Within sX-LDA, ordered Sr$_{0.5}$Ca$_{0.5}$Te$_{2}$(100) surface (P4/nbm, no. 125) (thickness t = 6.8 Å) is found to have a calculated minimum direct band gap of 1.651 eV.
Within r2SCAN meta-GGA, a (110)-oriented film of MgCaSrP$_{2}$ (slab thickness of about 8 Å, indexed in the ordered cell, Ca atoms nearest the surface replaced with Hg) is found to have an electron affinity of 2.9 eV.
RbSb (P2$_{1}$2$_{1}$2$_{1}$, no. 19) was studied in SevenNet-l3i5 (machine-learned potential), where its volume per atom equals 45 Å^3/atom. When RbSb (P212121) is measured, the volume is 42.17 Å³/atom (diffraction).
Within MACE-MPA-0 (machine-learned potential), clinopyroxene MnGeO$_{3}$ (remark: not the ground state) is found to have a volume per atom of 12 Å^3/atom. In experiments on MnGeO3 (Pbca), the volume is 12.20 Å³/atom (diffraction).
Cu$_{8}$V (I4/mmm, no. 139) was studied in DFT (PBEsol) (remark: not the ground state), where its net magnetization equals 0.3 Bohr magnetons per atom.
Within HSE06 hybrid DFT, a neutral As vacancy (6-fold site) in CaPd6As4 (P-6m2) (33-atom cell) is found to have a density of states within about 0.4 eV of the Fermi energy of 0.418 states/eV per atom.
Within DFT (PBEsol), AlNiPdHf(11$\bar{2}$0) surface (P$\bar{6}$m2, no. 187) (thickness t = 6.2 Å) is found to have a surface energy γ of 2.1 J m⁻².
A neutral $\mathrm{V_{S}}$ center (site 2 of 2) in La$_{4}$GeAsS$_{2}$ (P2/m, no. 10) (supercell of 32 atoms) was studied in r2SCAN meta-GGA, where its mean radial shift ⟨Δr⟩ of the defect's first neighbours (negative if inward) equals 0.045 Å and its largest host-atom relaxation distance equals 0.059 Å.
IrMg$_{4}$Ca (Pmma, no. 51) was studied in HISS, where its density of states within about 0.4 eV of the Fermi energy equals 0.402 states/eV per atom.
A neutral $\mathrm{Cd_{i}}$ center in CdBaOSe (P6$_{3}$mc, no. 186) (supercell of 32 atoms) was studied in HSE06 hybrid DFT, where its calculated maximum gap around the Fermi energy equals 1.381 eV and its calculated E$_{LUMO}$ − E$_{HOMO}$ equals 1.032 eV.
Within r2SCAN meta-GGA, a $\mathrm{Br_{Se}}$ center (site 5 of 5) in Sn$_{4}$Ge$_{4}$SSe$_{7}$ (Pm, no. 6) (1/14 substitution) is found to have a calculated maximum gap around the Fermi energy of 0.710 eV and a calculated E$_{LUMO}$ − E$_{HOMO}$ of 0.000 eV.
Within HSE06 hybrid DFT, ZnSiO$_{3}$(11$\bar{2}$0) surface (R3m, no. 160) (thickness t = 11.0 Å) is found to have a calculated minimum direct band gap of 4.748 eV.